cementite-type Cr3C was studied in PET-OMat-S (machine-learned potential), where its G_Hill equals 141.6 GPa, its isotropic Young's modulus in the Voigt–Reuss–Hill (VRH) scheme equals 361.8 GPa, its Hill-averaged Poisson ratio equals 0.278, its longitudinal wave velocity of the polycrystalline aggregate equals 8.003 km/s, its aggregate shear-wave velocity VS equals 4.439 km/s and its Debye temperature from elastic constants equals 690.1 K. trigonal W3Cr3C2N4 (P3m1) was studied in PBEsol+DMFT, where its maximum dynamically screened moment of a d shell in the paramagnetic state equals 2.755 Bohr magnetons and its max. d-shell μ_inst equals 3.013 Bohr magnetons. monoclinic W4Se5O3 (Cm) was studied in PET-MAD-S 1.6+D3(BJ) (machine-learned potential), where its volume equals 17 Å3/atom. monoclinic Ba3SrAu2O (C2/m) was studied in DFT-r2SCAN, where its D(E) averaged from about 0.2 eV below to about 0.2 eV above EF equals 0.747 states/eV per atom. Within DFT (LDA), cubic MnPtCoGe (F-43m) is found to have an E_form of -0.1 eV per atom. BaSrScBiO6 (R3) was studied in LAK, where its volume equals 15 Å3/atom. Within rev-vdW-DF2, monoclinic AuI3 (P2_1/c) is found to have a volume of 38 Å3/atom. Experimentally, BaO (phase not stated) has an electron mass of 0.86 m_e (500 to 700 K, polaron, Hall mobility). B2 BaO was studied in DFT (LDA), where its CBM effective mass equals 0.43 m_e. orthorhombic MoCoGe (Pnma) was studied in DFT-r2SCAN, where its D(E) averaged from about 0.4 eV below to about 0.4 eV above EF equals 0.834 states/eV per atom. In experiments on unstrained Au (Fm-3m), the volume is 16.88 Å³/atom (293 K, diffraction). face-centered cubic Au (under uniaxial strain of -2.4% in the [110] direction) was studied in MS1, where its volume equals 17 Å3/atom. rhombohedral Hg2Zn3S2Te3 (R3m) (under uniaxial strain of -1.5% in the [1-100] direction) was studied in Stillinger-Weber (force field), where its total energy per atom referenced to zero strain equals 1.258 meV/atom and its tension-positive uniaxial stress equals -0.998 GPa. orthorhombic Fe5Sn (Cmmm) was studied in DFT-PBEsol, where its volume equals 12 Å3/atom. Ti3W3Al2C4 (P3m1) (+0.8% uniaxial strain along [0001]) was studied in DFT-r2SCAN, where its mean strain normal to the load axis equals -0.195 %. B2PAs (I-42d) was studied in DFT-HSE06, where its C33 equals 331.2 GPa, its C44 equals 180.8 GPa, its Hill-averaged Poisson ratio equals 0.132, its Vickers hardness HV from an empirical formula equals 23.73 GPa, its longitudinal wave velocity of the polycrystalline aggregate equals 9.356 km/s and its aggregate shear-wave velocity VS equals 6.091 km/s. Within DD-r2SCANH, monoclinic Tl2GeBr3Cl2I (Cm) is found to have a theoretical direct band gap of 1.980 eV. Within DFT-PBEsol, monoclinic CaSnSb2O8 (C2/m) (remark: doubtful: it relaxed to a cell whose proportions differ from the given one's by over 8%) is found to have an E_form of -1.8 eV per atom.